How well do first-principles methods describe Fe2O3 (C2/c)?

### Volume
| source | value | notes |
|---|---|---|
| r2SCAN+U | 10.93 Å³/atom | calculated |
| HSE06 | 10.84 Å³/atom | calculated |
| experiment | 10.07 Å³/atom | 293 K, diffraction |